DFT results

zinc diphosphide (ZnP<sub>2</sub>) [Pna2<sub>1</sub>] by HSE06 => mean atomic volume 20 Å³ per atom [experimental value: ZnP2 (P43212): volume = 19.82 Å³/atom (diffraction)]